{"compound": "La2AlS", "space_group": "Cmcm", "method": "r2SCAN", "volume [Å³ per atom]": 27.8}
{"compound": "Li8Au", "space_group": "I4/mmm", "method": "r2SCAN", "volume [Å³ per atom]": 18.1}
{"compound": "TiV2O4", "space_group": "C2/m", "method": "r2SCAN+rVV10", "volume [Å³ per atom]": 10.2}
{"compound": "AgBiW2O8", "space_group": "C2/m", "method": "r2SCAN+rVV10", "volume [Å³ per atom]": 13.1}
{"compound": "Cu2GeSe2S", "space_group": "Imm2", "method": "r2SCAN+rVV10", "volume [Å³ per atom]": 20.2}
{"compound": "Bi17In6AsO36", "space_group": "P1", "method": "r2SCANh", "volume [Å³ per atom]": 16.4}
{"compound": "Mn2Sb3O6Br", "space_group": "P2/c", "method": "r2SCAN+U+rVV10", "volume [Å³ per atom]": 17.0}
{"compound": "K7Ca8Bi8MgCl48", "space_group": "P1", "method": "HSEsol", "volume [Å³ per atom]": 31.1}
{"compound": "Y2Ni2Cu15", "space_group": "C2/m", "method": "r2SCAN", "volume [Å³ per atom]": 13.2}
{"compound": "chalcopyrite CdGeAs2", "method": "r2SCAN", "volume [Å³ per atom]": 25.3}
{"compound": "PdTe2", "space_group": "P-3m1", "experiment": "volume 23.90 Å³/atom (113 K, diffraction)", "method": "r2SCAN+rVV10", "volume [Å³ per atom]": 24.5}
{"compound": "ScIn3S6", "space_group": "R3", "method": "r2SCAN+rVV10", "volume [Å³ per atom]": 21.8}
{"compound": "Ag2CdSnSe2S2", "space_group": "C2", "method": "HSEsol", "volume [Å³ per atom]": 25.4}
{"compound": "V16Se15Cl", "space_group": "Fmm2", "method": "r2SCAN", "volume [Å³ per atom]": 18.5}
{"compound": "Al8Si", "space_group": "I4/mmm", "method": "r2SCAN", "volume [Å³ per atom]": 15.6}
{"compound": "CuBe2GaTe4", "space_group": "I-4", "method": "HSE06", "volume [Å³ per atom]": 24.8}